Simulation summary

| Formula | Symmetry | Case | Theory | Remark | Result | observed |
|---|---|---|---|---|---|---|
| orthorhombic CsLiI2 | Immm | - | DFT (r2SCAN) | - | unit cell dimension a 4.748 Å; b 8.332 Å; c lattice constant 17.44 Å; theoretical density 3.789 g/cc; average nearest-neighbour interatomic distance 3.051 Å; Cs–neighbour distance averaged over the 16 closest atoms 4.389 Å | - |
| Ni2SiO4 | Fd-3m | - | SevenNet-0 (machine-learned potential) | without LO-TO splitting | highest-frequency Γ mode without LO–TO splitting 781 cm-1 | highest zone-centre phonon = 849 cm⁻¹ (spinel, Raman) |
| trigonal Li2BaSrSb2 | P-3m1 | - | DFT (PBEsol) | doubtful | ε(0) 27 | - |
| tetragonal bismuth oxyselenide | I4/mmm | +1.5% biaxial strain in the (110) plane | B1WC | - | volume per atom 18 Å³ per atom | unstrained Bi2O2Se (I4/mmm): volume = 18.49 Å³/atom (diffraction) |
| Re3Ga | Fm-3m | on the lattice of Mn3Ga | DFT (r2SCAN) | without LO-TO splitting | highest-frequency Γ mode without LO–TO splitting 201 cm-1 | - |
| tetragonal TiNiSi | P4/nmm | - | SCAN | - | electronic DOS in a window of about ±0.2 eV centered on the Fermi energy 0.516 states/eV per atom | - |
| Mg2NBr | R-3m | - | GLLB-SC | - | harmonic average of the effective mass of holes over crystal directions 0.689 m0 | - |
| MgZn2S3 | R3m | on the lattice of CdZn2S3 | r²SCAN50 | - | computed direct band gap 6.223 eV | - |
| monoclinic GaSeF | C2/m | - | DFT (LDA) | doubtful: it includes the strain energy of another functional's geometry | formation energy per atom -1.5 eV per atom | - |
| monoclinic Pd3PtPb4 | Pm | - | DFT (PBEsol) | without LO-TO splitting | highest-frequency Γ mode without LO–TO splitting 146 cm-1 | - |
| IrTaO4 | I41md | - | hybrid DFT (HSE06) | - | computed Eg 2.5 eV | - |
| monoclinic Sr2AlIn3 | Cm | - | DFT (r2SCAN) | - | average distance from the Al site to its 4 nearest neighbors 2.883 Å | - |